Computed values

The (001) surface of HfNi (Pmma) (no spin) was studied in r2SCAN, where its E_vac − EF equals 3.94 eV.

Mg2SnSeI4 (Cmcm, no. 63) was studied in r2SCAN, where its net spin moment equals 0.00 μB/atom.

As measured, Ba2Ti13O22 (Cmce) has a volume of 11.20 Å³/atom (diffraction). Ba2Ti13O22 (Cc, no. 9) was studied in r2SCAN+U, where its average volume per atom equals 11.6 Å³ per atom.

Al(NH3)(NH2)F2 (Pc, no. 7) was studied in r2SCAN+rVV10, where its net spin moment equals 0.00 μB/atom.

Li12InAl3Sb8 (P-4, no. 81) was studied in r2SCAN+rVV10, where its average volume per atom equals 22.6 Å³ per atom.

The (001) surface of Tl4Sr3O5 (P21/m) was studied in r2SCAN, where its VBM depth below vacuum equals 5.03 eV.

Within r2SCAN, MgAl2GeAs4 (I-42m, no. 121) is found to have a net spin moment of 0.00 μB/atom.

Within r2SCAN, LuSc(BO3)2 (R-3, no. 148) is found to have a calculated energy gap of 5.03 eV.

Within r2SCAN+rVV10, the (121) facet of InAsS4 (I-4, no. 82) is found to have a surface energy σ of 0.37 J/m2.

Cu2SeS (P-4m2) was studied in r2SCAN, where its average volume per atom equals 18.6 Å³ per atom.

Within r2SCAN, Ti12O23 (C2/m, no. 12) is found to have a B0 of 185 GPa.

The (111) facet of La2CoCuGe2N2 (P-4m2, no. 115) was studied in r2SCAN (remark: on (111), nearest to La and N), where its energy of dissociatively adsorbed NH3 with adjacent fragments, using the r²SCAN functional equals -0.55 eV.

Rb2BeSiO4 (F-43m) was studied in r2SCAN, where its net spin moment equals 0.00 μB/atom.

Within r2SCAN+rVV10, Al7Ge2P7 (R3m) is found to have a heat of formation of -0.55 eV/atom.

Within a learned potential, on slabs that it relaxed and DFT didn't, WMn4Sb4 (I4/m, no. 87) is found to have a mean surface energy γ of the equilibrium morphology (slabs relaxed by ML force field, not by DFT) of 0.69 J/m2, a relative area of the predominant {hkl} family on the equilibrium crystal shape (ECS), from MLIP-optimized slabs without DFT reoptimization of 65 %, a Wulff shape flatness (MLIP-relaxed slabs, no DFT relaxation) of 1, an elongation of the equilibrium crystal shape from slabs relaxed with a machine-learned potential rather than DFT of 1.83 and a Wulff shape sphericity (MLIP-relaxed slabs, no DFT relaxation) of 0.85.

BiS3Cl3 (P-3, no. 147) was studied in r2SCAN, where its heat of formation equals -0.62 eV/atom.

Within r2SCAN, TiMo2As2S2 (P63/mmc) is found to have a net spin moment of 0.00 μB/atom.

ScGaO3 (Pnma, no. 62) was studied in r2SCAN, of the electrons alone, at long wavelengths, where its optical anisotropy Δn equals 0.059 and its optical index n equals 2.121.

Y7Cu16TaO32 (C2, no. 5) was studied in r2SCANh, where its calculated energy gap equals 1.21 eV.

Within r2SCAN, BaAl4 (Cmcm, no. 63) is found to have an average volume per atom of 23.9 Å³ per atom.

The (10-1) surface of NaMgAl13Te20 (P1) was studied in r2SCAN+rVV10, where its surface energy σ equals 0.35 J/m2.

Within the study of adsorption in HSE06+D4 (starting from r2SCAN's structures), the (111) surface of Mg3Pd20Si6 (Fm-3m) is found to have a HSE06-D4 Ead of H of -0.55 eV.

Within r2SCAN, a dilute solid solution of copper in ReRuB3 (P63mc, no. 186) is found to have a solution energy of Cu relative to its pure element of 2.50 eV, a solution energy of Cu at the solubility limit of 2.50 eV, a relaxation volume of the Cu solute of -0.5 Å^3 and a heat of solution at saturation minus that from the element of 0.00 eV.

Within r2SCAN, AlHf4N3 (P-6m2, no. 187) is found to have a calculated energy gap of 0.00 eV.